MgCdI4 [#12] / rVV10 (remark: doubtful) / hole effective mass (harmonic mean over directions): 0.784 m0
Si3Ge3N8 [#5] / DFT-PBE (remark: doubtful) / hole effective mass (harmonic mean over directions): 1.429 m0
SnGeSi2O8 [#6] / DFT-r2SCAN / hole effective mass (harmonic mean over directions): 1.389 m0 / energy of mixing ΔE_mix (reference states: GeSiO4 and SnSiO4, both in space group Pmn21): 16.71 meV per atom
In4Se3S [#6], 2D form, 2L / r2SCAN+rVV10 / hole effective mass (harmonic mean over directions): 3.382 m0
MgSn5O6 [Pmm2], sheet, 2 layers / r2SCAN+D3(BJ) / hole effective mass (harmonic mean over directions): 0.979 m0
Sc3AlGa4O12 [R3] / DFT-PBEsol (remark: doubtful) / hole effective mass (harmonic mean over directions): 2.124 m0
ZnSiN2 [#156] / DFT-PBE / hole effective mass (harmonic mean over directions): 0.596 m0 / arithmetic mean of the Voigt and Reuss shear moduli: 91.82 GPa / Young's modulus E in the Hill approximation: 232.7 GPa / C11: 301.1 GPa / C12: 113.0 GPa
MgZn3O4 [Cmc21] / AM05 / hole effective mass (harmonic mean over directions): 0.708 m0
Ba3SrS6 [#44] / DFT-PBEsol / hole effective mass (harmonic mean over directions): 1.068 m0
orthorhombic GeS [Pnma] / DFT-r2SCAN / hole effective mass (harmonic mean over directions): 0.461 m0; vs lab value: hole mass 1.59 m_e (orthorhombic layered, along b, 77 K, ARPES)
InSe [#160] / PBE+D3(BJ) / hole effective mass (harmonic mean over directions): 0.110 m0; vs lab value: hole mass 0.73 m_e (3-layer polytype, in the basal plane, photoluminescence of acceptor levels)
Cu4InGaAl2O8 [#10] / DFT-PBE (remark: doubtful) / hole effective mass (harmonic mean over directions): 3.766 m0
Al8AsPSb6 [#38] / DFT-r2SCAN (remark: doubtful) / hole effective mass (harmonic mean over directions): 0.338 m0
SnGeSi4O12 [#5] / optB88-vdW (remark: doubtful) / hole effective mass (harmonic mean over directions): 3.158 m0
Na2TaNbO6 [#83] / DFT (LDA) / hole effective mass (harmonic mean over directions): 1.612 m0
LaVN2F2 [#74] / PW91 (remark: doubtful) / hole effective mass (harmonic mean over directions): 1.414 m0
LuGaO3 [#12] / DFT-PBEsol (remark: doubtful) / hole effective mass (harmonic mean over directions): 1.152 m0
MgZn2CdO4 [#6] / DFT-PBE / hole effective mass (harmonic mean over directions): 0.587 m0
SnGe2S2O4 [#1] / DFT-PBE / hole effective mass (harmonic mean over directions): 2.686 m0 / energy of mixing ΔE_mix (reference states: SnGe2O6 and SnGe2S6, both in space group C2): 13.12 meV per atom
CdZnBr4 [#12] / GLLB-SC (remark: doubtful) / hole effective mass (harmonic mean over directions): 1.203 m0
In3AlGa2Zn3O12 [#8] / DFT-PBEsol (remark: doubtful) / hole effective mass (harmonic mean over directions): 1.218 m0
akimotoite (MgSiO3) [#148] / DFT (LDA) (remark: doubtful) / hole effective mass (harmonic mean over directions): 2.572 m0
ZrSn2S6 [#12], 2D form, 2L / DFT (LDA) / hole effective mass (harmonic mean over directions): 0.964 m0
Ga3Al2AsSb4 [#44] / DFT-PBE / hole effective mass (harmonic mean over directions): 0.078 m0